ScPtZn in No. 107; r2SCAN meta-GGA; in-plane ρλ product: 14.38 10⁻¹⁶ Ω m²; ρλ product along [001]: 30.43 10⁻¹⁶ Ω m²
CsAlSeS in No. 40; HSE06 hybrid DFT (remark: doubtful: it includes the strain energy of another functional's geometry); mixing enthalpy with respect to Ama2 CsAlS<sub>2</sub> and Ama2 CsAlSe<sub>2</sub>: -6.022 meV/atom
GaBrI<sub>2</sub> in No. 8; r2SCAN+D3(BJ); volume: 38.0 Å3/atom
Ti<sub>4</sub>Al<sub>3</sub> in No. 191, +4.5% [1-100]/[0001] shear strain; MACE-MPA-0 (machine-learned potential); softest optical mode frequency at q = 0 (negative if unstable): 102.9 cm^-1
GaAl<sub>6</sub>Sb<sub>3</sub>As<sub>4</sub> in No. 12; SOGGA; computed band gap E<sub>g</sub>: 0.00 eV
BeCdSe<sub>2</sub> in No. 8, at 1.5 GPa; r2SCAN meta-GGA; volume: 21.8 Å3/atom
B<sub>4</sub>AlSb<sub>3</sub>As<sub>2</sub> in No. 44; r2SCAN meta-GGA; mass density: 5.374 g/cc; nearest-neighbor distance averaged over all atoms: 2.203 Å; lattice parameter a: 3.661 Å; cell length b: 19.00 Å; cell parameter along the c axis: 5.201 Å; average distance from the B site to its 4 nearest neighbors: 2.220 Å
AlLa in No. 221; r2SCAN meta-GGA; bulk modulus: 51 GPa
CsAgO2 in C2/c; r2SCAN+D3(BJ) (remark: doubtful); electron effective mass: 2.33 mₑ
Li2RbAsBr6 in R-3; DFT (PBEsol); total (electronic + ionic) dielectric constant: 10.0
RbCuS in No. 63; r2SCAN meta-GGA; formation enthalpy: -0.86 eV atom⁻¹
Mg<sub>3</sub>Sc<sub>4</sub>Al in No. 123; HISS; computed band gap E<sub>g</sub>: 0.00 eV
LaOBr in No. 129, at 1 GPa; r2SCAN+D3(BJ)-ATM; computed lowest direct band-gap energy E<sub>dir</sub>: 4.188 eV; vs measured: LaOBr (P4/nmm) at ambient pressure: band gap 5.35 eV (powder, diffuse reflectance)
LuGaB<sub>2</sub>O<sub>6</sub> in No. 148; PBEsol+D3 (remark: doubtful: it includes the strain energy of another functional's geometry); formation enthalpy: -2.71 eV atom⁻¹
Cs<sub>2</sub>ZrCl<sub>6</sub> in No. 164; DFT (PBEsol) (remark: doubtful); electron effective mass: 2.32 mₑ
Sc<sub>3</sub>CoAl<sub>3</sub>Ge<sub>2</sub> in No. 189, +1.5% biaxial strain parallel to (10-10); DFT (PBEsol) (remark: without LO-TO splitting); highest optical phonon frequency at Γ: 384 cm^-1